rhombohedral Sr<sub>3</sub>Sc<sub>4</sub>O<sub>9</sub> (#146) / r²SCAN / lattice thermal conductivity along the a axis at room temperature from the Boltzmann transport equation with r2SCAN 2.05 W m⁻¹ K⁻¹ / lattice thermal conductivity along the b axis at room temperature (BTE, r2SCAN) 2.05 W m⁻¹ K⁻¹ / r2SCAN BTE lattice thermal conductivity along c at room temperature 2.54 W m⁻¹ K⁻¹ / r2SCAN BTE mean free path Λ<sub>50</sub> at 50% thermal conductivity accumulation at room temperature 11.2 nm / isotopically pure average lattice thermal conductivity at room temperature (r2SCAN, BTE) 2.22 W m⁻¹ K⁻¹ / four-phonon scattering rate of heat-carrying phonons normalized to their total rate at room temperature (Boltzmann equation, r2SCAN functional) 14.9 %
cubic GaAl<sub>3</sub>P<sub>4</sub> (#215) / r²SCAN / shear modulus 53 GPa / Young's modulus 133 GPa
orthorhombic YRhAl (#62) / r²SCAN / r2SCAN resistivity of a square wire of width 8 nm at room temperature, including any spin-orbit correction 37.9 uOhm cm / Drude relaxation time at room temperature 7.98 fs / ρ<sub>ph</sub>(77 K) from Ziman's formula (r2SCAN, with any SOC correction) 8.06 uOhm cm / r2SCAN plasma frequency 3.68 eV / temperature coefficient of the phonon-limited resistivity at room temperature (r2SCAN, with any spin-orbit correction) 0.357 % per K / r2SCAN electrical resistivity anisotropy ratio (max/min, including any SOC correction) 4.66
orthorhombic LiSrSb (#62) / Boltzmann equation in r2SCAN / Wigner coherence term as a fraction of the total lattice thermal conductivity at room temperature (r2SCAN, Boltzmann transport) 4.00 % / max/min LTC anisotropy at room temperature (DFT-r2SCAN + BTE) 1.66 / lowest principal lattice thermal conductivity at room temperature from the phonon Boltzmann equation with r2SCAN force constants 2.37 W m⁻¹ K⁻¹ / average relative linewidth ⟨Γ/ω⟩ at room temperature from the r2SCAN phonon Boltzmann equation 2.10 % / direction-averaged lattice contribution to the thermal conductivity at room temperature from Boltzmann transport theory at the r2SCAN level 3.03 W m⁻¹ K⁻¹
NaGaTe2 (I4/mcm) / r2SCAN+rVV10 / LTC in the direction of easiest heat flow at room temperature from the phonon Boltzmann equation at the r2SCAN level 2.10 W m⁻¹ K⁻¹
TaMo7 (Immm) / the Boltzmann equation for a metal (r2SCAN, scaled by Ziman's formula, with PBEsol's spin-orbit correction) / resistivity due to phonon scattering at 77 K, calculated with Ziman's formula 0.70 uOhm cm
BaFe2As2 (I4/mmm) / r²SCAN / volume per atom 21.5 Å³/atom [measured: volume = 20.43 Å³/atom (293 K, diffraction)]
tetragonal Fe<sub>4</sub>CoSiB<sub>2</sub> (#140) / r²SCAN / maximum local magnetic moment 2.27 μ_B / saturation magnetisation μ_0M_s 1.52 T / magnitude of the spin polarisation of the Fermi-level density of states 54 % / magnetic energy difference ΔE = E<sub>other</sub> − E<sub>FM</sub> (lowest-energy other order) 17 meV per magnetic atom [measured: Fe4CoSiB2 (alloy, tetragonal Cr5B3 type, I4/mcm): saturation moment per atom = 0.905 μB (5 K, SQUID magnetometry)]